We ran HSE06 on AlW2C2 in Immm and found that its volume is 11.4 A^3/atom. When K2HfTeO6 in Fm-3m (uniaxial [001] strain of -1.2%) is calculated with r2SCAN-L, the energy difference ΔE with respect to the unstrained lattice is 2.410 meV/atom and the stress along the uniaxial loading direction (positive for tension) is -4.581 GPa. We ran optPBE-vdW on Nb3Ru6InGa2 in Immm and found that its enthalpy of formation is -0.39 eV atom⁻¹. When CaZnGe in P63/mmc is calculated with AM05, the density of states N(E) averaged over approximately E_F ± 0.2 eV is 0.152 states/eV per atom. We ran r2SCAN0 on Mg2Zn3O5 in I-4m2 (3 GPa) and found that its computed band-gap energy is 4.23 eV. In experiments on Zn0.6Mg0.4O (alloy, wurtzite, P63mc), the optical gap is 4.35 eV (film, 298 K, direct-gap plot, excitonic edge, barrier layer, optical transmittance). When CoBiS in Pmn21 (+0.75% (010) biaxial strain) is calculated with PBEsol, the density of states N(E) averaged over approximately E_F ± 0.2 eV is 0.455 states/eV per atom, the energy difference ΔE with respect to the unstrained lattice is 1.132 meV/atom and the average in-plane normal stress (+ tensile, − compressive) is 1.389 GPa. We ran HSE06 on BaAu2Te2 in I4/mmm and found that its volume is 28.6 A^3/atom. We ran evGW0@r2SCAN on CdCN2 in R-3m (-1% biaxial strain in the (0001) plane) and found that its computed band-gap energy is 4.15 eV. We ran PBEsol on Pb2CdSn2S5 in R-3m (-1.5% (0001) biaxial strain) and found that its volume is 23.4 A^3/atom. We ran PBEsol on Cs4HCl2Br in P2/m and found that its elastic-constant Debye temperature T_D is 128.8 K. When Ba2AuAs in R-3m is calculated with HSE06, the computed band-gap energy is 1.20 eV. When KGaSi in P63/mmc is calculated with BEEF-vdW, the average electron effective mass is 0.34 mₑ. When HfScB4 in P6/mmm is calculated with r2SCAN, the ρ_ph(300 K) in the ab plane is 7.188 μΩ cm, the electron-phonon interaction constant lambda is 0.270 and the average distance an electron travels between collisions at 300 K is 17.72 nm. When Cs2Li2ZrSe4 in C222 is calculated with TASK (remark: doubtful), the average electron effective mass is 1.71 mₑ. We ran LDA+SOC on In4Sb3Bi in P-43m and found that its volume is 34.4 A^3/atom. We ran LAK on potassium nitrite in Amm2 and found that its computed direct band gap is 2.623 eV. When NbMo2Rh in Ama2 is calculated with vdW-DF-cx, the density of states N(E) averaged over approximately E_F ± 0.2 eV is 1.218 states/eV per atom. We ran LDA on RbAlTe2 in C2/c (remark: without LO-TO splitting) and found that its maximum zone-center phonon frequency (no LO-TO splitting) is 354 cm^-1. When ZnCd3S4 in P-43m is calculated with r2SCAN+D4, the average ε_∞ is 5.505, the long-wavelength refractive index n_∞ averaged over polarisation directions is 2.346 and the double refraction (n_e − n_o) is 0.000. When calcium pyroantimonate in C2/m is calculated with mBEEF (remark: doubtful: the cell isn't fully relaxed), the volume is 16.5 A^3/atom. In the lab, Ca2Sb2O7 (Fd-3m) shows a volume of 12.27 Å³/atom (diffraction). When Ge2BiSbS5 in R3m is calculated with r2SCAN+rVV10, the computed band-gap energy is 0.00 eV. We ran PBEsol on Mn2InAl in P4/mmm and found that its longitudinal wave velocity of the polycrystalline aggregate is 5.670 km/s, its transverse wave speed c_T in a polycrystalline solid is 3.238 km/s and its elastic-constant Debye temperature T_D is 440.5 K. When W2TiMoSi4 in Pm is calculated with MACE-MPA-0 (machine-learned potential), the volume is 14.3 A^3/atom. We ran LDA+U on Cd2MnI5Cl in Cm (+3% uniaxial strain along [100]) and found that its magnetic moment is 0.56 μ_B/atom.